First-principles data

With GGA-PBEsol, we obtain for MgTe [F-43m] (temperature: 300) a lattice thermal conductivity along the most conductive direction at 300 K from the Boltzmann transport equation with PBEsol of 10.73 W/m·K, a PBEsol-BTE mean phonon thermal conductivity at 300 K neglecting phonon-isotope scattering of 11.07 W/m·K, a four-phonon scattering fraction for heat-carrying phonons at 300 K (BTE, PBEsol) of 21.0 %, a mean free path at which the normalised cumulative κ_ph reaches 0.5 at 300 K in PBEsol BTE calculations of 174.0 nm, an a-axis lattice thermal conductivity at 300 K (BTE, PBEsol) of 10.73 W/m·K and a κ_ph,b (300 K, PBEsol BTE) of 10.73 W/m·K.
With r²SCAN, we obtain for CaMg2Au4 [I4/mmm] an elastic shear modulus of 28 GPa and an elastic modulus of 77 GPa.
With HSE, we obtain for MgZrN2 [I41/amd] (element: N) a principal EFG component V_zz at N of 1.07 10²¹ V/m², a N quadrupolar asymmetry parameter η_Q of 0.76, a magnitude of e²qQ/h for ¹⁴N of 0.528 MHz and a highest ¹⁴N NQR frequency of 0.496 MHz.
With r²SCAN, we obtain for the (100) face of KSrBP2O8 [Cc] a surface formation energy of 0.62 J/m^2.
Calculations on Ti8C5 [R-3m] with r²SCAN yield a r2SCAN resistivity of a square wire of width 8 nm at 300 K, including any spin-orbit correction of 78.7 micro-ohm cm, an electron transport relaxation time τ_tr at 300 K (Drude model, r2SCAN, incl. any SOC correction) of 30.5 fs, a ρ_ph(77 K) from Ziman's formula (r2SCAN, with any SOC correction) of 2.32 micro-ohm cm, a plasma frequency (r2SCAN, with any SOC correction) of 1.92 eV, a d ln ρ_e-ph/dT at T = 300 K (r2SCAN, SOC-corrected where applicable) of 0.477 % per K and a r2SCAN electrical resistivity anisotropy ratio (max/min, including any SOC correction) of 1.23.
As measured, InS (Pnnm) has a volume of 23.29 Å³/atom (diffraction). With r2SCAN+U+rVV10, we obtain for orthorhombic InS a volume per atom of 23.7 Å³/atom.
With r²SCAN, we obtain for the (10-12) surface of V3C [P6322] a surface formation energy of 3.06 J/m^2.
Calculations on Ga2AlN3 [Imm2] with r²SCAN yield a B_0 of 201 GPa.
Calculations on YC [Fm-3m] with r²SCAN yield a magnetic moment per atom of 0.00 Bohr magnetons per atom.
With r²SCAN, we obtain for FeSn4 [P4/mmm] a middle principal plasma frequency normalised by the highest of 1, a solar absorptance of a flat surface of 32 %, a daylight transmittance at a film thickness of 10 nm of 9 %, a localized surface plasmon resonance quality factor −ε_1/ε_2 at 633 nm of 0.23, a reflectivity R(λ = 633 nm) of 70 % and a reflectance difference between polarizations at 633 nm of 2 points.
With r²SCAN, we obtain for Cd5OS4 [I-4] (temperature: 300) a c-axis lattice thermal conductivity at 300 K from the Boltzmann transport equation with r2SCAN of 5.52 W/m·K.
With r2SCAN, with independent particles, we obtain for VNiP [Pnma] an extinction coefficient κ of the film at a wavelength of 193 nm of 1.94 and a film refractive index at 193 nm of 2.07.
With r2SCAN+rVV10, we obtain for the (100) surface of Zn2TiO4 [P4322] a surface formation energy of 1.49 J/m^2.
With HSEsol, we obtain for SrCu2O2 [I41/amd] a volume per atom of 14.2 Å³/atom.
With r2SCAN, from the optical spectrum, we obtain for Ta6O [C2/m] an intraband plasma energy ħω_p of 4.19 eV.
Calculations on monoclinic Y2MoO6 with r²SCAN yield a phonon thermal conductivity κ_ph in the direction where it is highest, from the Boltzmann equation with r2SCAN at 300 K of 3.67 W/m·K.
Calculations on BaLaCuTe3 [Pnma] with r2SCAN+rVV10 yield a phonon thermal conductivity κ_ph in the direction where it is highest, from the Boltzmann equation with r2SCAN at 300 K of 1.77 W/m·K.
With anisotropic Eliashberg theory in r2SCAN, we obtain for Lu3SeS2 [P-3m1] a T_c (anisotropic Eliashberg, r2SCAN) of 6.0 K.
With r2SCAN+rVV10, we obtain for Sc2SiS [I41/amd] an E_form of -1.46 eV atom⁻¹.
Measurements on Lu2O3 (Ia-3) find a band gap of 5.5 eV. With G0W0 with spin-orbit coupling, we obtain for monoclinic Lu2O3 [C2/m] a theoretical band gap of 6.21 eV.
Experiment gives BaCu2S2 (Pnma) a band gap of 2.3 eV (α). Calculations on orthorhombic BaCu2S2 with HSE yield a theoretical minimum direct band gap of 2.14 eV, a calculated density of 5.58 g/cm^3 and a formation energy with respect to competing phases of -20 meV/atom.
Calculations on Ti3Ni2Zn3 [R-3m] with r²SCAN yield a volume per atom of 13.8 Å³/atom.
Calculations on Nd2Zn15Ge2 [R-3m] with linear response in r2SCAN yield an electron-phonon interaction constant λ of 0.41.
Calculations on RbCaSb [P4/nmm] with rev-vdW-DF2 yield a calculated density of 3.42 g/cm^3 and a formation energy with respect to competing phases of -72 meV/atom.
Calculations on Sc3Ru2Au [P-3m1] with r²SCAN yield a B_0 of 144 GPa.
With r²SCAN, we obtain for BiInO4 [Cmmm] a r2SCAN electron-phonon coupling constant λ at a doping of 0.05 electrons per atom of 0.296, a logarithmic average phonon frequency ω_log at a doping of 0.05 electrons per atom in r2SCAN of 38.0 meV, a superconducting critical temperature T_c at an electron doping of 0.05 per atom (anisotropic theory, r2SCAN) of 0.2 K and a SC transition temperature (r2SCAN, electron-doped, 0.05 e⁻/atom) of 0.2 K.
Calculations on Y3CoO6 [R-3] with r²SCAN yield a B_0 of 157 GPa.
With r2SCAN+U, we obtain for Cu11V6O26 [P-1] a B_0 of 82 GPa.
Calculations on LaNiAg [Cmcm] with GGA-PBEsol yield a magnetic moment per atom of 0.00 Bohr magnetons per atom.
Calculations on Cu2CdSnTeS3 [Cm] with r²SCAN yield an E_form of -0.44 eV atom⁻¹.
Calculations on LaWN3 [R3c] with r²SCAN yield a lattice contribution to the thermal conductivity along a at 300 K (Boltzmann transport, r2SCAN functional) of 7.83 W/m·K, a BTE-calculated b-direction phonon thermal conductivity κ_ph at 300 K in r2SCAN of 7.83 W/m·K, a c-axis lattice thermal conductivity at 300 K from the Boltzmann transport equation with r2SCAN of 6.93 W/m·K, a mean free path above which phonons carry half of the heat at 300 K (Boltzmann transport, r²SCAN) of 16.0 nm, an isotopically pure average lattice thermal conductivity at 300 K (r2SCAN, BTE) of 7.55 W/m·K and a τ_4ph⁻¹/τ_tot⁻¹ for heat-carrying modes (r2SCAN-BTE, T = 300 K) of 5.6 %.
Calculations on CaAl2Se4 [Cccm] with HSE06, with r2SCAN's spin-orbit correction yield a theoretical photodiode band gap of 3.86 eV.